Li2RhPb (space group R-3m) by r²SCAN → volumetric mass density 8.14 g/cm3, formation energy ΔE$_{cp}$ relative to the most competing phases -13 meV/atom, E$_{coh}$ 3.20 eV per atom, density of states at the Fermi level 0.36 per eV per atom
tin(II) oxide (SnO) (space group Pbca, no. 61) by r2SCAN+rVV10 → volume 19.6 A^3/atom; vs lab value: SnO (P4/nmm): volume 17.48 Å³/atom (diffraction)
ScNiAs (space group P$\bar{6}$2m, no. 189) by GGA-PBE → net spin moment 0.00 μB per atom
FeVF$_6$ (space group R$\bar{3}$, no. 148) by r²SCAN → net spin moment 0.88 μB per atom
Ba2PtO2 (space group I4/mmm) by HSE → net spin moment 0.00 μB per atom
CaNiO$_3$ (space group P6$_3$mc, no. 186) by r²SCAN → volumetric mass density 4.34 g/cm3, formation energy ΔE$_{cp}$ relative to the most competing phases 36 meV/atom, E$_{coh}$ 4.92 eV per atom
pyrargyrite (silver orthothioantimonite) (space group R3c, no. 161) by HSE → computed minimum direct band gap 2.57 eV, volumetric mass density 5.43 g/cm3, formation energy ΔE$_{cp}$ relative to the most competing phases -5 meV/atom; vs lab value: density 5.8 g/cm³ (pyrargyrite)
MnFeAu$_2$ (space group Fm$\bar{3}$m, no. 225) by r2SCAN+rVV10 → net spin moment 0.00 μB per atom
Zr$_2$BeC$_2$ (space group R3m, no. 160) by r²SCAN → volume 11.5 A^3/atom
KLiBeF4 (space group P63) by r²SCAN → volumetric mass density 2.32 g/cm3, formation energy ΔE$_{cp}$ relative to the most competing phases -1 meV/atom, E$_{coh}$ 4.72 eV per atom
vacancy-ordered double perovskite dipotassium hexaiodoplatinate (space group Fm$\bar{3}$m, no. 225) by GGA-PBE → computed E$_{gap}$ 0.41 eV; vs lab value: K2PtI6 (P4/mnc): band gap 1.36 eV (powder)
LiSi$_2$BO$_6$ (space group C2, no. 5) by DD-r2SCANH → minimum direct energy gap less the fundamental gap with the dielectric-dependent hybrid DD-r²SCANH 0.00 eV